DFT results

Crystal	Symmetry	System	experiment	Method	Volume per atom [Å^3/atom]
α-CsCl	Pm$\bar{3}$m, no. 221	-	volume 35.04 Å³/atom (diffraction)	r2SCAN	35.5
trigonal InBNP	P3m1, no. 156	P = 8 GPa	-	PET-OMat-S (machine-learned potential)	13.3
Al3N2Sb	P3m1	-	-	PBE	15.7
Pt2Mo-type VNi$_2$	-	-	volume 11.57 Å³/atom (diffraction)	PBE	11.5